First-principles data

Formula	Space group	measured	Method	Cell volume per atom [Å³/atom]
Pd4Pt3Cu4	C2/m, monoclinic	-	r²SCAN	13.9
Na2Zn3S4	Ibam	-	r²SCAN+rVV10	20.3
TaNbS	P4/nmm, tetragonal	-	optB86b-vdW	16.8
AuTe2I	Pmma, orthorhombic	volume 30.24 Å³/atom (diffraction)	GGA-PBE	32.4
BaRu2O7	C2	-	r²SCAN	13.5
LuScCl3	C2/m, monoclinic	-	HSEsol	24.5
Li2BaPb	Fm-3m, cubic	-	r²SCAN	26.5
Rb5Sc3Sb2Se10	C2/m, monoclinic	-	r²SCAN+rVV10	28.4
TlFe3Te3	P63/m, hexagonal	volume 22.84 Å³/atom (diffraction)	r²SCAN	23.5
Li3SbS4	I-42m, tetragonal	-	r²SCANh	21.7
CeMg8Al	C2/m	-	GGA-PBE	23.2
YU2S2	P-3m1, trigonal	-	r²SCAN	20.7
NaSr2TcO6	P21/c, monoclinic	-	r²SCAN	13.4
CsLuSiS4	P212121, orthorhombic	-	HSEsol	25.8
Sr3CaF8	Pm-3m	-	GGA-PBE	16.0
RhIrTe4	P-3m1, trigonal	-	r²SCAN	24.8
SiC	Pmn21, orthorhombic	SiC (R3m): volume 10.33 Å³/atom (diffraction)	GGA-PBE	10.7
HfHO	P4/nmm, tetragonal	-	r²SCAN	9.0
Sr2ScO3I	P4/nmm, tetragonal	-	r²SCAN+rVV10	19.4
CsFeCu3As2	Pnma, orthorhombic	-	r²SCAN+rVV10	19.2
ZrV4C4	I4/m	-	GGA-PBEsol	10.5
Na2LiPb	P63/mmc, hexagonal	-	r²SCAN	27.9
Si(NH3)H4	R3m	-	r²SCAN+rVV10	10.1
RuOCl2F	P42/mnm, tetragonal	-	r²SCAN+rVV10	19.0